Simulation summary

Q: What does r²SCAN give for hexagonal Ca$_5$(PO$_4$)$_3$Br in P6$_3$/m?
A: The cell volume per atom is 13.3 Å3/atom.

Task: estimate the r²SCAN result for orthorhombic intermetallic Pd$_6$Cu$_2$Ag in Fmmm.
Answer: cell volume per atom 14.5 Å3/atom

Q: What does r²SCAN give for Hf4BiSbP2 in P-6m2?
A: The cell volume per atom is 20.9 Å3/atom.

Task: estimate the r²SCAN result for cubic intermetallic Ag$_3$ZnIn$_8$ in Pm$\bar{3}$m.
Answer: cell volume per atom 23.9 Å3/atom

Q: What does r²SCAN give for hexagonal K$_2$CaSi$_2$O$_5$(CO$_3$) in P6$_3$22?
A: The cell volume per atom is 14.1 Å3/atom.

Task: estimate the r²SCAN+rVV10 result for CsSnI3 in Pnma.
Answer: cell volume per atom 45.5 Å3/atom
When it is measured, the volume is 43.59 Å³/atom (300 K, diffraction).

Task: estimate the r²SCAN result for orthorhombic titanium ruthenium antimonide (Ti$_5$Ru$_6$Sb) in Immm.
Answer: cell volume per atom 14.7 Å3/atom

Task: estimate the r²SCAN result for tetragonal intermetallic La$_3$AuGa$_2$ in P4/mmm.
Answer: cell volume per atom 26.9 Å3/atom

Task: estimate the r²SCAN+rVV10 result for orthorhombic intermetallic Rb$_3$GaBi$_2$ in Ibam.
Answer: cell volume per atom 43.0 Å3/atom

Task: estimate the r²SCAN+rVV10 result for cubic europium selenide (EuSe) in Pm$\bar{3}$m.
Answer: cell volume per atom 25.5 Å3/atom
When EuSe (Fm-3m) is measured, the volume is 29.66 Å³/atom (diffraction).

Task: estimate the r²SCAN+rVV10 result for monoclinic Ni(C$_2$H$_8$N$_2$)(C$_2$O$_4$) in C2/m.
Answer: cell volume per atom 8.2 Å3/atom
As measured, it has a volume of 8.53 Å³/atom (293 K, diffraction).

Task: estimate the r²SCAN result for monoclinic RbPbSbO$_4$ in P2$_1$/m.
Answer: cell volume per atom 21.7 Å3/atom

Task: estimate the r²SCAN result for Ti2SbP in R3m.
Answer: cell volume per atom 18.1 Å3/atom

Q: What does r²SCAN+U give for monoclinic K$_3$Pu(PO$_4$)$_2$ in P2$_1$/m?
A: The cell volume per atom is 14.4 Å3/atom.

Task: estimate the r²SCAN result for tetragonal intermetallic BaSrCa$_2$Ni in P4/mmm.
Answer: cell volume per atom 39.9 Å3/atom

Q: What does r²SCAN give for orthorhombic calcium osmium silicide (CaOs$_4$Si$_2$) in Cmmm?
A: The cell volume per atom is 15.9 Å3/atom.

Task: estimate the r²SCAN+rVV10 result for Ca3YSb2 in Immm.
Answer: cell volume per atom 30.7 Å3/atom

Task: estimate the r²SCAN+rVV10 result for orthorhombic hafnium bismuth sulfide (Hf$_4$Bi$_3$S) in Pmmn.
Answer: cell volume per atom 25.4 Å3/atom

Q: What does r²SCAN+rVV10 give for orthorhombic rubidium beryllium manganese sulfide (Rb$_2$BeMnS$_4$) in Fddd?
A: The cell volume per atom is 25.5 Å3/atom.

Q: What does r²SCAN+rVV10 give for triclinic Tl$_2$AsHSe$_4$ in P1?
A: The cell volume per atom is 26.0 Å3/atom.

Q: What does r²SCAN+U give for triclinic lithium vanadium tungsten oxide (Li$_2$VWO$_6$) in P1?
A: The cell volume per atom is 9.9 Å3/atom.

Task: estimate the r²SCAN result for cubic intermetallic MgTiPtCu in F$\bar{4}$3m.
Answer: cell volume per atom 15.0 Å3/atom

Task: estimate the r²SCAN result for tetragonal intermetallic GaAl$_3$ in I4/mmm.
Answer: cell volume per atom 16.1 Å3/atom

Q: What does r²SCAN+rVV10 give for CsTlZnI4 in P21/m?
A: The cell volume per atom is 41.3 Å3/atom.

Q: What does r²SCAN give for rhombohedral intermetallic CaAg$_9$Bi$_2$ in R$\bar{3}$m?
A: The cell volume per atom is 21.1 Å3/atom.

Q: What does r²SCAN+rVV10 give for triclinic C$_8$H$_5$Mn$_2$NO$_8$ in P$\bar{1}$?
A: The cell volume per atom is 10.0 Å3/atom.

Q: What does r²SCAN give for orthorhombic intermetallic Y$_2$FeNi in Amm2?
A: The cell volume per atom is 21.3 Å3/atom.

Task: estimate the r²SCAN result for rhombohedral rubidium barium plutonium oxide (Rb$_2$BaPu$_3$O$_{12}$) in R$\bar{3}$m.
Answer: cell volume per atom 17.7 Å3/atom

Q: What does r²SCAN give for monoclinic hafnium iron nitride (Hf$_6$Fe$_2$N) in P2$_1$/c?
A: The cell volume per atom is 17.5 Å3/atom.

Q: What does r²SCAN+rVV10 give for rhombohedral PbGeTe$_2$ in R$\bar{3}$m?
A: The cell volume per atom is 30.1 Å3/atom.

Task: estimate the r²SCAN+U result for orthorhombic calcium europium vanadium oxide (CaEuV$_2$O$_6$) in Pmn2$_1$.
Answer: cell volume per atom 11.1 Å3/atom

Task: estimate the r²SCAN+rVV10 result for Tl2Mn2VTe6 in C2/m.
Answer: cell volume per atom 29.5 Å3/atom